Calculated properties

compound, symmetry, system, experiment, functional, calculated energy gap [eV]
orthorhombic KNaTe, "Pnma, No. 62", "(001) surface, 14.1 Å thick film", -, HSE06@PBE, 2.49
orthorhombic SnGeO₄, "Cmmm, No. 65", "(100) surface, 12.9 Å thick film", -, PBEsol, 0.79
GeHfO3, -, sheet, -, PBEsol+SOC, 2.76
NiCu6, -, "(001) film, about 8 Å thick ({311} on the underlying cubic axes)", -, WC, 0.00
quartz-type germania, -, -, "band gap = 6.6 eV (hexagonal, quartz type)", HSEsol, 4.84
Al3P2As, -, "(100) film, about 8 Å thick ({110} on the underlying cubic axes), with N for the outermost As", -, PBE, 1.38
hexagonal potassium antimonide, -, -, band gap = 1.1 eV (α), HSE06@PBE, 1.00
CuPt-ordered Ga₂AsSb, "R3m, No. 160", "(112̄0) surface, 8.5 Å thick film", "bulk GaAs0.5Sb0.5 (alloy, F-43m): band gap = 0.81 eV", PBE+D3(BJ), 0.76
baddeleyite-type NbNO, "P2₁/c, No. 14", "(010) surface, 7.5 Å thick film", "NbNO (P21/c): optical gap = 2.1 eV (at an unstated temperature, on a film)", r2SCAN, 1.10
rhombohedral indium monoselenide, "R3m, No. 160", "ultrathin sheet, 2-layer stack", "InSe (gamma, layered, R3m): optical gap = 1.69 eV (few layers, 3 layers, 300 K, photoluminescence)", LDA, 0.96
2H-silver cobalt oxide, -, -, -, HSE06, 2.61
vacancy-ordered double perovskite cesium hafnium chloride, -, "(110) surface, 10.9 Å thick film", "bulk Cs2HfCl6 (Fm-3m): optical gap = 5.6 eV (powder, photoluminescence excitation maximum of the intrinsic 375 nm emission)", HSE06@PBE, 5.68
KNaTeO3, P3, -, -, PBEsol, 3.49
triclinic LaMnFeIr₂As₁₂, "P1̄, No. 2", -, -, HSE06, 0.76
zirconium carbide, -, "(110)-cut slab, around 8 angstroms thick, outermost zirconium swapped out for titanium", -, PBE, 0.00
cubic TaNb₃C₄, "Pm3̄m, No. 221", -, -, PBEsol, 0.00
monoclinic CdHgIn₂Al₂O₈, "Pm, No. 6", -, -, PW91, 0.52
orthorhombic AgCu₂Sn, "Pmn2₁, No. 31", "(100) surface, 8.9 Å thick film", -, revPBE, 0.00
rhombohedral InSbSe₃, "R3m, No. 160", "ultrathin sheet, 1-layer", "bulk InSbSe3 (α, orthorhombic): band gap = 1.1 eV", PBE+D3(BJ), 0.73
LaOBiS2, P4/nmm, "sheet, 2 layers", "bulk LaOBiS2 (layered BiS2-type, P4/nmm): band gap = 1.1 eV (ceramic, 300 K, ultraviolet photoemission)", vdW-DF, 0.70
monoclinic Ga₂AlN₃, "Cm, No. 8", -, "Ga2AlN3 (alloy, P63mc): band gap = 4.09 eV (film, photoluminescence peak)", AM05, 2.42
orthorhombic SnSiO₄, "Cmmm, No. 65", -, -, PBE0@PBE, 4.74
MgSiN2, R3m, "(11-20) surface, 6.2 Å film", bulk MgSiN2 (Pna21): band gap = 5.6 eV (X-ray emission and absorption), HSE06@PBE, 2.94
orthorhombic HfSnO₄, "Cmmm, No. 65", "(100) surface, 10.1 Å thick film", -, PBE, 0.82